Calculated properties

bismuth telluride, V_{Te}⁰ (site 3 of 3) in a sheet, 30-atom cell / BLYP / ionization potential 4.52 eV
Zr₂S (P6₃/mmc), Mo_{Zr}, 1 in 16 / r2SCAN+SOC / density of states within about 0.4 eV of the Fermi level 0.608 states/eV per atom
(1 0 0) BaMg₂As₂ surface (I4/mmm), 12.9 Å film / HISS+SOC / electron affinity 3.20 eV
Pb4SnSe4Te (Cm), neutral Se-on-Pb antisite (site 3 of 4), 30-atom cell, from the pure elements / SevenNet-l3i5 (machine-learned potential) / formation energy 1.84 eV
BaAg₂SiS₂Te₂ (C2) / HSE12s / theoretical smallest direct gap 1.605 eV / hole mass (harmonic mean over directions) 0.451 m_e
(1 0 1) Ag₉Cu surface (P4/m), 10.1 Å film / HSE12 / work function 3.90 eV
stannite-type Cu₂CdSiTe₄, W_{Cd}, 1 in 4 / r2SCAN+rVV10 (remark: doubtful: it includes the strain energy of another functional's geometry) / substitution energy 4.09 eV
NiCuAl₄ (P-3m1), V_{Ni}⁰, 24-atom cell / rVV10 / density of states within about 0.4 eV of the Fermi level 0.390 states/eV per atom
(0 0 1) NbCoGe surface (Pnma), 7.1 Å film / r2SCAN / surface energy 2.83 J/m2
(1 1 0) TiVO₄ surface (Pmc2₁), 10.4 Å film / BEEF-vdW / largest spin moment on one atom 1.011 μB
Y2Se2Te (Immm) / vdW-DF-C09 / theoretical widest gap near the Fermi level 1.414 eV / theoretical gap between filled and empty levels 1.414 eV
Co4ZrNbGe4 (Cmmm) / PET-OMat-S (machine-learned potential) / transverse speed of sound in a polycrystal 2.855 km/s / elastic Debye temperature 391.3 K
cobalt antimonate (P-31m) / WC (remark: not the ground state; doubtful) / theoretical widest gap near the Fermi level 0.221 eV [measured: CoSb2O6 (P42/mnm): optical gap = 1.82 eV (powder, UV-visible spectroscopy)]
(11-20) Hf₂GaN surface (R3m), 6.3 Å film / PBEsol / density of states within about 0.2 eV of the Fermi level 0.596 states/eV per atom
CaNiGa₆ (P4/mmm) / r2SCAN+rVV10 / density of states within about 0.4 eV of the Fermi level 0.254 states/eV per atom
(11-20) AlP₃ surface (R-3m), 10.6 Å film / LDA / ionization potential 5.10 eV